Simulation summary

Crystal & Space group & System & Functional & Remark & Result & expt. \\
\hline
MgSeO$_4$ & Cmcm, no. 63 & - & r2SCAN & - & net magnetic moment 0.00 μB per atom & - \\
Ag$_2$CdSiTeSe$_3$ & Cm, no. 8 & substitutional Co on the Si site & r2SCAN+rVV10, against HSE06's band edges & - & defect's donor level, below the conduction-band bottom 1.11 eV; defect's acceptor level, above the valence-band top 0.43 eV; defect's deepest level, from the nearer band edge 0.43 eV & - \\
NbAl$_{15}$C$_8$ & P3m1, no. 156 & - & r2SCAN & - & computed band gap 0.00 eV & - \\
B2 IrAl & Pm-3m & - & r2SCAN+rVV10 & - & shear modulus 135 GPa; Young's modulus 344 GPa & - \\
Al$_4$Ge$_2$O$_8$(OH)F$_3$ & Pc, no. 7 & - & r2SCAN & - & density 4.12 g/cm³; energy above competing phases -2 meV/atom; cohesive energy 5.60 eV/atom & - \\
BeCdSi$_2$P$_4$ & I$\bar{4}$, no. 82 & start: r²SCAN & G₀W₀@r2SCAN & - & least direct gap by G0W0 from r2SCAN 2.25 eV; excess of the least direct gap over the band gap by G0W0 from r2SCAN 0.00 eV & - \\
Sc$_3$PdAl$_3$Si$_2$(11$\bar{2}$1) & P$\bar{6}$2m, no. 189 & - & r2SCAN+rVV10 & - & surface energy 1.63 J/m² & - \\
Na$_2$Ti$_6$O$_{13}$ & C2/m, no. 12 & - & HSE06 & - & volume 12.1 Å³ per atom & volume = 12.20 Å³/atom (diffraction) \\
AgMg$_2$AlTe$_4$ & I$\bar{4}$2m, no. 121 & Cu in an interstitial position & the study of a defect (r2SCAN+rVV10, against HSE06's band edges) & - & defect's formation energy in mid-gap, under the growth that favours it 1.28 eV; interstitial's formation energy in mid-gap, from its element 1.28 eV & - \\
ScCo$_2$Ga$_3$ & Cmcm, no. 63 & - & r2SCAN+rVV10 & - & elongation of the equilibrium shape 1.13; flatness of the equilibrium shape 1.114; share of the equilibrium shape on its main form of face 25 %; mean surface energy of the equilibrium shape 1.69 J/m²; formation energy of a 5 nm particle -0.164 eV per atom; sphericity of the equilibrium shape 0.94 & - \\
Sb$_2$Te$_2$S & R$\bar{3}$m, no. 166 & - & HSE06 & - & computed band gap 0.30 eV & - \\
HgPt$_2$S$_3$ & P$\bar{3}$m1, no. 164 & - & r2SCAN & - & shear modulus 27 GPa; Young's modulus 73 GPa & - \\
Ba$_2$SrSeO$_6$ & Fm$\bar{3}$m, no. 225 & - & HSE06 & - & computed least direct gap 4.57 eV; computed band gap with spin-orbit coupling 4.56 eV & - \\
Ag2CdSiO4 & P1 & no spin & r2SCAN & - & formation energy -1.48 eV per atom & - \\
Hf4BeN2 & Cmcm & - & r2SCAN & - & density 12.52 g/cm³; energy above competing phases -14 meV/atom; cohesive energy 6.78 eV/atom; states at Fermi level 0.29 per eV per atom & - \\
Cu8Au2Si & C2/m & - & r2SCAN & - & formation energy -0.03 eV per atom & - \\
BaSr7Nb16O32 & Cm & - & r2SCANh & - & net magnetic moment 0.00 μB per atom & - \\
LiMnP3O9 & P-6c2 & - & r2SCAN+U & - & computed least direct gap 4.66 eV & - \\
Ta$_{11}$MoSi$_{24}$(0 0 1) & C2, no. 5 & - & r2SCAN & - & surface energy 2.32 J/m² & - \\
TiGeO$_4$ & P$\bar{4}$2$_1$m, no. 113 & - & r2SCAN & - & electronic permittivity by r2SCAN 5.54 & - \\
Rb$_2$AgPS$_4$ & P$\bar{1}$, no. 2 & - & r2SCAN & - & density 3.29 g/cm³; energy above competing phases -6 meV/atom; cohesive energy 3.33 eV/atom & - \\
Ti$_2$PtN & Cmcm, no. 63 & dilute Si solute & r2SCAN & - & heat of solution of Si on N's site 2.51 eV; heat of solution of Si on N's site at saturation 3.71 eV; change of volume by one atom of Si on N's site 14.2 Å³ & - \\
defect chalcopyrite HgGa$_2$S$_4$(1 0 0) & - & - & r2SCAN+rVV10 & about 0.6 eV less on a face of like energy & semilocal electron affinity 5.05 eV; semilocal ionisation energy 7.12 eV & - \\
Pr$_2$Ir$_3$Al(11$\bar{2}$3) & R$\bar{3}$m, no. 166 & - & r2SCAN & - & work function 3.44 eV & - \\